According to SCAN, LaScB2S6 [R-3] (remark: doubtful: it includes the strain energy of another functional's geometry) has a formation energy of -1.38 eV per atom.
According to DFT-PBE, GaB3P4 [P-43m] has a formation energy of -0.20 eV per atom.
In the lab, H2O (ice I (hexagonal), P63/mmc) shows a formation enthalpy of -292.72 kJ/mol, or -1.0113 eV/atom (273 K). At the PBE+D3(BJ) level, H2O [C2221] shows a formation energy of -1.04 eV per atom.
According to DFT-PBEsol, SnSi2O6 [C2] (remark: doubtful: it includes the strain energy of another functional's geometry) has a formation energy of -2.36 eV per atom.
At the optB88-vdW level, CdCoSe2 [R3m] shows a formation energy of -0.21 eV per atom.
At the r2SCAN+rVV10 level, NbReS2Se2 [P3m1] shows a formation energy of -0.72 eV per atom.
According to DFT-PBEsol, Sr2HfZrO6 [Fm-3m] has a formation energy of -3.39 eV per atom.
At the PET-OMat-S (machine-learned potential) level, CoNi7Si4 [P-3m1] shows a formation energy of -0.49 eV per atom.
According to vdW-DF2, TiHf3Se2Te6 [P3m1] (remark: doubtful: it includes the strain energy of another functional's geometry) has a formation energy of -0.66 eV per atom.
At the DFT (r2SCAN) level, In2AlGaO6 [R3] (remark: doubtful: it includes the strain energy of another functional's geometry) shows a formation energy of -2.25 eV per atom.
At the SevenNet-l3i5 (machine-learned potential) level, ZrTaC [P3m1] shows a formation energy of -0.61 eV per atom.
At the DFT-PBEsol level, Li4Rh2HgPb [R3m] shows a formation energy of -0.26 eV per atom.
According to MS2, CdMg4S5 [P3m1] (remark: doubtful: it includes the strain energy of another functional's geometry) has a formation energy of -1.38 eV per atom.
According to DFT (r2SCAN), AlTaO4 [P-4m2] has a formation energy of -3.01 eV per atom.
According to DFT-PBE, WCoSi4 [P4/mmm] has a formation energy of -0.21 eV per atom.
At the DFT-PBEsol level, Li2TaNbO6 [Amm2] shows a formation energy of -2.57 eV per atom.
According to BLYP, B4AlNSb4 [R3m] (remark: doubtful: it includes the strain energy of another functional's geometry) has a formation energy of 0.16 eV per atom.
According to PET-OMAD-S (machine-learned potential), SiSBr2 [C2/m] (remark: doubtful: it includes the strain energy of another functional's geometry) has a formation energy of -0.16 eV per atom.
Experimentally, PtSi (Pnma) has a formation enthalpy of -120 kJ/mol, or -0.62 eV/atom (298.15 K). At the DFT-PBE level, orthorhombic PtSi [Pnma] (remark: doubtful: it includes the strain energy of another functional's geometry) shows a formation energy of -0.63 eV per atom.
At the DFT (r2SCAN) level, a 2D sheet of Pb2SeS (remark: doubtful: it includes the strain energy of another functional's geometry) shows a formation energy of -0.58 eV per atom.
At the PET-OMAD-S (machine-learned potential) level, VMoN2 [P-3m1] (remark: doubtful: the cell's symmetry or starting geometry may have kept it from a lower structure) shows a formation energy of -0.97 eV per atom.
At the DFT (LDA) level, Pb8SSe5Te2 [Pm] (remark: doubtful: it includes the strain energy of another functional's geometry) shows a formation energy of -0.44 eV per atom.
According to MACE-MPA-0+D3(BJ) (machine-learned potential), SrCaHf2O6 [P4mm] has a formation energy of -3.56 eV per atom.
At the DFT-PBEsol level, Cd4MnSe5 [R3m] shows a formation energy of -0.49 eV per atom.